When a neutral vacant C site in wurtzite tin carbide (36-atom supercell) is calculated with PBE+D3(BJ), the calculated max. energy gap near EF is 0.403 eV and the calculated HOMO-LUMO energy gap ΔEHL is 0.000 eV.
When α-PbO2-type zinc fluoride is calculated with r2SCAN0+D4, the calculated max. energy gap near EF is 7.527 eV and the calculated HOMO-LUMO energy gap ΔEHL is 7.527 eV. Experiment gives ZnF2 (P42/mnm) a band gap of 7.0 eV.
We ran GGA-PBEsol on S replacing N (next to 3 Si) in ordered Ge1.5Si1.5N4 (P-6, #174) (1-in-16 replacement) and found that its calculated max. energy gap near EF is 2.397 eV and its calculated HOMO-LUMO energy gap ΔEHL is 0.000 eV.
When Mo3S4SeTe (Cm, #8) is calculated with r2SCAN+D3(BJ), the calculated max. energy gap near EF is 0.958 eV and the calculated HOMO-LUMO energy gap ΔEHL is 0.958 eV.
We ran HSEsol on Ni replacing Ti (site 1 of 2) in BaSr2Ti3O9 (P-3m1, #164) (doped with 11.1% nickel) and found that its calculated max. energy gap near EF is 2.210 eV and its calculated HOMO-LUMO energy gap ΔEHL is 2.210 eV.
When the neutral Zr self-interstitial in ordered Hf0.5Zr0.5O2 (P-4m2, #115) (24-atom supercell) is calculated with HSE, the calculated max. energy gap near EF is 2.702 eV and the calculated HOMO-LUMO energy gap ΔEHL is 1.755 eV.
We ran GGA-PBE on Sr replacing K (site 2 of 3) in ordered KCl0.8Br0.2 (R-3m, #166) (doped with 6.67% strontium) (remark: doubtful: the moment doesn't fit the electron count, so bands are partly filled on this k-mesh) and found that its calculated max. energy gap near EF is 4.090 eV and its calculated HOMO-LUMO energy gap ΔEHL is 0.000 eV.
We ran r2SCANh on a neutral vacant O site (next to 2 Ge and 1 Si) in ordered Ge0.5Si0.5O2 (P-421m, #113) (24-atom supercell) and found that its calculated max. energy gap near EF is 4.039 eV and its calculated HOMO-LUMO energy gap ΔEHL is 4.039 eV.
When Al7PAs6 (Cm, #8) is calculated with PBE+D3, the calculated max. energy gap near EF is 1.499 eV and the calculated HOMO-LUMO energy gap ΔEHL is 1.499 eV.
When SiGe2N4 (I-42d, #122) is calculated with HSE06@PBE, the calculated max. energy gap near EF is 4.143 eV and the calculated HOMO-LUMO energy gap ΔEHL is 4.143 eV.
When a neutral Sn antisite on the Ge site (site 2 of 4) in ordered Sn0.2Ge0.8Te (Cm, #8) (30-atom supercell) is calculated with GGA-PBEsol, the calculated max. energy gap near EF is 0.248 eV and the calculated HOMO-LUMO energy gap ΔEHL is 0.248 eV.
We ran PBEsol+D3(BJ) on a neutral vacant O site (next to 2 Mg and 4 Zn) in ordered Mg0.6Zn0.4O (C2/m, #12) (30-atom supercell) and found that its calculated max. energy gap near EF is 2.058 eV and its calculated HOMO-LUMO energy gap ΔEHL is 2.058 eV.
We ran AM05 on 3C-silicon carbide and found that its calculated max. energy gap near EF is 1.254 eV and its calculated HOMO-LUMO energy gap ΔEHL is 1.254 eV. Experiment gives it a band gap of 2.2 eV (3C, bulk).
We ran r²SCAN on a neutral vacant O site (site 6 of 6) in ordered Ga1.5Al0.5O3 (Cm, #8) (30-atom supercell) and found that its calculated max. energy gap near EF is 3.034 eV and its calculated HOMO-LUMO energy gap ΔEHL is 3.034 eV. When Ga1.5Al0.5O3 (alloy, monoclinic beta, C2/m) is measured, the band gap is 5.15 eV (film, XPS energy loss onset).
When Sn replacing In in In2Al2S5O (C2, #5) (doped with 12.5% tin) is calculated with GGA-PBEsol (remark: doubtful: the moment doesn't fit the electron count, so bands are partly filled on this k-mesh), the calculated max. energy gap near EF is 0.291 eV and the calculated HOMO-LUMO energy gap ΔEHL is 0.000 eV.
We ran HSE06@PBE on a neutral Bi antisite on the Sb site in a sheet of BiSbTe3 (20-atom supercell) and found that its calculated max. energy gap near EF is 1.298 eV and its calculated HOMO-LUMO energy gap ΔEHL is 1.298 eV.
When Ga replacing Mg (site 1 of 2) in Mg2SnSiN4 (I-4, #82) (1-in-8 replacement) is calculated with GGA-PBEsol, the calculated max. energy gap near EF is 1.824 eV and the calculated HOMO-LUMO energy gap ΔEHL is 0.000 eV.
When rutile MgF2 (P42/mnm) (under +1.5% of biaxial strain in the (001) plane) is calculated with revPBE, the calculated max. energy gap near EF is 7.035 eV and the calculated HOMO-LUMO energy gap ΔEHL is 7.035 eV. Experiment gives unstrained MgF2 (P42/mnm) a band gap of 12.0 eV.
We ran GGA-PBE on magnesium chloride (MgCl2) (P42/mnm, #136) (-1% biaxial strain in the (001) plane) and found that its calculated max. energy gap near EF is 4.539 eV and its calculated HOMO-LUMO energy gap ΔEHL is 4.539 eV. As measured, unstrained MgCl2 (R-3m) has a band gap of 9.2 eV.
When Al replacing Sn in SnC7 (P-43m, #215) (1-in-4 replacement) is calculated with PW91, the calculated max. energy gap near EF is 1.612 eV and the calculated HOMO-LUMO energy gap ΔEHL is 0.000 eV.
When a neutral Li interstitial defect in pyrite-type magnesium peroxide (24-atom supercell) is calculated with r²SCAN, the calculated max. energy gap near EF is 2.370 eV and the calculated HOMO-LUMO energy gap ΔEHL is 0.000 eV. Experiment gives MgO2 (Pa-3) an optical gap of 4.41 eV (nanostructure, UV-Vis absorption).
When a neutral vacant Te site in ordered GeTe0.25Se0.75 (R3m, #160) (32-atom supercell) is calculated with PBE0@PBE, the calculated max. energy gap near EF is 0.978 eV and the calculated HOMO-LUMO energy gap ΔEHL is 0.978 eV.
When Sr substituting for Cs in CsCdF3 (R-3m) (under +3% of biaxial strain in the (111) plane (on the ordered crystal's own axes), 1 in 8) is calculated with GGA-PBE (remark: doubtful: the moment doesn't fit the electron count, so bands are partly filled on this k-mesh), the calculated max. energy gap near EF is 2.996 eV and the calculated HOMO-LUMO energy gap ΔEHL is 0.000 eV.
When Se substituting for As in zinc-blende AlAs (F-43m) (1 in 16) is calculated with r2SCAN+D3(BJ), the calculated max. energy gap near EF is 1.720 eV and the calculated HOMO-LUMO energy gap ΔEHL is 0.000 eV. Experiment gives undoped AlAs (F-43m) a band gap of 2.2 eV (298 K).
We ran GGA-PBE on Ga4P3As (Pmm2) and found that its calculated max. energy gap near EF is 1.401 eV and its calculated HOMO-LUMO energy gap ΔEHL is 1.401 eV. Measurements on GaP0.75As0.25 (alloy, F-43m) find a band gap of 2.12 eV (300 K, indirect, single-crystal epitaxial film, optical measurement).
We ran HSE on a neutral Li antisite on the Cu site in LiCuIn2Te4 (I-4, #82) (biaxial ε∥ = +2% on (001), 32 atoms/cell) and found that its calculated max. energy gap near EF is 1.642 eV and its calculated HOMO-LUMO energy gap ΔEHL is 1.642 eV.
We ran HSE on Ba replacing K in KPd2O3 (R-3m, #166) (1-in-8 replacement) (remark: doubtful) and found that its calculated max. energy gap near EF is 1.135 eV.
When a neutral vacant N site (site 1 of 4) in GeSi2N4 (Cc, #9) (28-atom supercell) is calculated with GGA-PBE, the calculated max. energy gap near EF is 1.066 eV and the calculated HOMO-LUMO energy gap ΔEHL is 0.163 eV.
We ran revPBE on Te substituting for As (next to 4 Ga) in Ga2AlAs3 (P3m1) (1 in 12) and found that its calculated max. energy gap near EF is 0.414 eV and its calculated HOMO-LUMO energy gap ΔEHL is 0.000 eV.
We ran PBEsol+D3(BJ) on ordered Mg0.8Zn0.2O (R-3m, #166) and found that its calculated max. energy gap near EF is 3.506 eV and its calculated HOMO-LUMO energy gap ΔEHL is 3.506 eV.
When a neutral vacant Sc site (site 1 of 2) in Sc2In3AlN6 (Pm, #6) (24-atom supercell) is calculated with WC (remark: doubtful: the moment doesn't fit the electron count, so bands are partly filled on this k-mesh), the calculated max. energy gap near EF is 1.345 eV and the calculated HOMO-LUMO energy gap ΔEHL is 0.000 eV.
We ran GGA-PBEsol on a neutral vacant As site (site 1 of 2) in InAl3NAs3 (Cm, #8) (32-atom supercell) and found that its calculated max. energy gap near EF is 0.208 eV and its calculated HOMO-LUMO energy gap ΔEHL is 0.000 eV.